First-principles data

wüstite (FeO), +3% uniaxial strain along [111] | PBEsol | net magnetization: 2.00 μB/atom
ordered LiTa0.5Nb0.5O3 (space group R-3) | r2SCAN | E_f: -2.85 eV per atom
YScBN3 (space group Imm2) | PET-OMat-S (machine-learned potential) | E_f: -0.84 eV per atom
K2NiF4-type Ca2GeO4 | rigid-ion Morse (force field) | atomic volume: 11.7 Å3/atom; vs observed: Ca2GeO4 (Pnma): volume = 14.46 Å³/atom (295 K, diffraction)
trigonal Te (space group P3121), +3% uniaxial strain along [1-100], other dimensions held | PBE+D3(BJ) | ⟨dNN⟩: 2.907 Å | minimum distance from Te to its nearest neighbors: 2.904 Å | first-shell Te bond distance (max.): 2.914 Å
TlBr, sheet | LDA | ionization potential: 5.29 eV
LaLuTi2O6 (space group P4/mmm) | PBE | crystallographic density Dx: 7.039 g/cc | ⟨dNN⟩: 2.111 Å | unit-cell parameter a: 5.536 Å | cell parameter along the c axis: 3.892 Å | mean distance d_avg of the 6 nearest atoms from the Ti site: 1.954 Å
Cs4RhAgC4 (space group P-3m1) | PBEsol | me*: 0.53 mₑ
WC-type NbN (space group P-6m2) | PBE | single-crystal elastic constant C33: 763.1 GPa | single-crystal elastic constant C44: 214.7 GPa
Ga6Te3Se2S, two-dimensional crystal, +2% biaxial strain in its plane | PBE | ⟨dNN⟩: 2.520 Å | vertical distance between the top and bottom atoms: 5.107 Å | minimum distance from Se to its nearest neighbors: 2.504 Å | first-shell Se bond distance (max.): 2.563 Å
TaNb3C3 (space group R3m) | PBE | wavenumber of the lowest-lying optical phonon at the Brillouin zone centre (negative if imaginary): 72.24 cm^-1
Pd3Co3GeSi2 (space group P-6), spins alternating (0001) planes | PBE | atomic volume: 13.0 Å3/atom
Pb2TiSnO6 (lead titanium tin oxide) (space group P4/mmm), P4/mmm order with 67% unlike pairs | HSE06 | calculated VBM–CBM gap: 3.53 eV
LuInGa2O6 (space group P-3m1) | PBEsol | atomic volume: 11.6 Å3/atom
ordered W0.25Mo0.75S3, two-dimensional crystal | PBE (remark: doubtful: it includes the strain energy of another functional's geometry) | E_f: -0.15 eV per atom
In2S3 (space group R-3c) | PBE (remark: without LO-TO splitting) | highest Γ-point phonon frequency: 317 cm^-1; vs observed: In2S3 (tetragonal defect spinel, I41/amd): highest zone-centre phonon = 367 cm⁻¹ (Raman scattering)